Calculated properties

AlLaPAs (space group R3m, rhombohedral) (at the lattice parameters of TlAlPAs) was studied in GGA-PBEsol (remark: without LO-TO splitting), where its highest zone-center phonon equals 481 cm-1. Within r²SCAN, AgRhMo<sub>2</sub> (space group Pmmm, orthorhombic) (remark: without LO-TO splitting) is found to have a highest zone-center phonon of 231 cm-1. Within PET-OMat-S (machine-learned potential), AlZnY<sub>2</sub>C (space group P4/mmm, tetragonal) (remark: without LO-TO splitting) is found to have a highest zone-center phonon of 822 cm-1. FeTi<sub>4</sub> (space group I4/m, tetragonal) (+1.6% (001) biaxial strain) was studied in EAM (force field) (remark: without LO-TO splitting), where its highest zone-center phonon equals 293 cm-1. SrCdAsI (space group R-3m) (+1% biaxial strain in the (0001) plane) was studied in PET-OMat-S+D3(BJ) (machine-learned potential) (remark: without LO-TO splitting), where its highest zone-center phonon equals 174 cm-1. Within HSE, GaYCO (space group R-3m, rhombohedral) (remark: without LO-TO splitting) is found to have a highest zone-center phonon of 671 cm-1. Within HSE, La<sub>2</sub>CaSiN (space group P4/mmm, tetragonal) (remark: without LO-TO splitting) is found to have a highest zone-center phonon of 353 cm-1. Ga<sub>2</sub>Ag<sub>4</sub>ZrSc (space group P-6m2, hexagonal) was studied in GGA-PBEsol (remark: without LO-TO splitting), where its highest zone-center phonon equals 212 cm-1. SnMgPAs (space group R3m, rhombohedral) was studied in HSE (remark: without LO-TO splitting), where its highest zone-center phonon equals 382 cm-1. rutile-type iridium oxide (under uniaxial strain of +2% in the [100] direction) was studied in GGA-PBEsol (remark: without LO-TO splitting), where its highest zone-center phonon equals 747 cm-1. In experiments on unstrained IrO2 (rutile, P42/mnm), the highest zone-centre phonon is 752 cm⁻¹ (Raman scattering). Within GGA-PBEsol, ZnIn2GeN4 (space group I-42m) (remark: without LO-TO splitting) is found to have a highest zone-center phonon of 678 cm-1. RhTa<sub>3</sub> (space group Pm-3n, cubic) was studied in GGA-PBEsol (remark: without LO-TO splitting), where its highest zone-center phonon equals 276 cm-1.